PET-OMat-S (machine-learned potential) predicts that VCoSiGe (space group P21/m) (2 + 2 superlattice) has a formation energy of -0.3 eV per atom. HSE06+D3(BJ) gives a sheet of SnHgSe2 (two layers, turned 180°, Se over Sn) (remark: doubtful) an ionization potential of 4.3 eV. PET-OMat-S (machine-learned potential) gives SmInSe$_2$ (space group R$\bar{3}$m, rhombohedral) a cell volume per atom of 30 Å³ per atom. DFT-r2SCAN predicts that α-cristobalite SiO$_2$ has an electron effective mass m* of 0.53 m0. When SiO2 (amorphous) is measured, the electron mass is 0.5 m_e (film, tunnelling effective mass, thermally grown thin oxide, Fowler-Nordheim tunnelling). SevenNet-0 (machine-learned potential) predicts that Ti$_4$SnSb (space group P$\bar{3}$m1, trigonal) (2/2 superlattice) has a cell volume per atom of 18 Å³ per atom. DFT-PBEsol predicts that SnSi$_2$Ge$_2$C (space group Pc, monoclinic) (2/2 superlattice) has a formation energy of 0.3 eV per atom. DFT-HSE06 gives a sheet of CrSCl (two layers, turned 180°, Cl over Cr) (remark: doubtful) an ionization potential of 7.9 eV. DFT (LDA) gives NaCuMnTeSe (space group P3m1) (1 + 1 superlattice) a largest on-site spin moment of 4.057 μ_B. RPA@r²SCAN predicts that NiAs-type IrSn has a formation energy of -0.3 eV per atom. PET-OMat-S (machine-learned potential) gives Ti$_6$TlInN$_2$ (space group P4/mmm, tetragonal) (1/1 superlattice) a formation energy of -0.8 eV per atom. DFT-PBEsol predicts that YScTi$_4$Co$_2$ (space group Pm, monoclinic) (1/1 superlattice) has an electronic DOS in a window of about ±0.4 eV centered on the Fermi energy of 1.248 states/eV per atom. PBE0 gives HfGeO$_4$ (space group I4$_1$/amd, tetragonal) a calculated VBM–CBM gap of 7.1 eV. HSE06+D3(BJ) gives LuHBr$_2$ (space group P6$_3$/mmc, hexagonal) a calculated VBM–CBM gap of 4.7 eV. AM05 gives LiLaCu$_2$P$_2$ (space group P$\bar{3}$m1, trigonal) a formation energy of -0.8 eV per atom. DFT-r2SCAN gives cubic CaGeO$_3$ perovskite a cell volume per atom of 10 Å³ per atom. In experiments on CaGeO3 (Pnma), the volume is 10.32 Å³/atom (diffraction). r²SCAN+rVV10 gives ordered Ta$_{0.25}$Nb$_{0.75}$Ni (space group I4mm, tetragonal) an electronic DOS in a window of about ±0.4 eV centered on the Fermi energy of 0.611 states/eV per atom. DFT-r2SCAN predicts that ZnCdGa$_2$O$_5$ (space group R3m, rhombohedral) (1/1 superlattice) has a density of 6.233 g/cm3, a mean distance to the closest neighbouring atom of 1.993 angstrom, an a of 3.231 angstrom, a unit-cell parameter c of 35.11 angstrom, a mean interatomic distance between cadmium and its 4 nearest neighbouring atoms of 2.156 angstrom and a mean interatomic distance between zinc and its 4 nearest neighbouring atoms of 1.972 angstrom. DFT (LDA) predicts that Sc$_2$Al (space group P6$_3$/mmc, hexagonal) has an electronic DOS in a window of about ±0.4 eV centered on the Fermi energy of 1.129 states/eV per atom. DFT-r2SCAN predicts that PdPtGe (space group P6$_3$mc, hexagonal) has a calculated VBM–CBM gap of 0.0 eV. mBEEF predicts that NbAs$_2$ (space group C2/m, monoclinic) (remark: doubtful: it includes the strain energy of another functional's geometry) has a formation energy of -0.6 eV per atom. r²SCAN+rVV10 predicts that Mg2PN3 (space group Cmc21) (remark: doubtful: it includes the strain energy of another functional's geometry) has a formation energy of -1.2 eV per atom. DFT (LDA) gives L12 MnNi3 (space group Pm-3m) a cell volume per atom of 10 Å³ per atom. Experimentally, it has a volume of 11.60 Å³/atom (diffraction). DFT-PBEsol predicts that FePtNi (space group P$\bar{6}$m2, hexagonal) has an electronic DOS in a window of about ±0.4 eV centered on the Fermi energy of 0.892 states/eV per atom, a spin polarization near the Fermi level of -38.55 %, a largest on-site spin moment of 2.813 μ_B, a MAE per atom (> 0 for easy axis) of -1.587 meV atom⁻¹, a MAE density (easy axis if positive) of -20.40 MJ/m³ and a m$_L$ (most magnetic element) of 0.029 μ_B. DFT-r2SCAN gives GaBiAl2O6 (space group R3) (1 + 1 superlattice) a harmonic average of the effective mass of holes over crystal directions of 1.723 m0.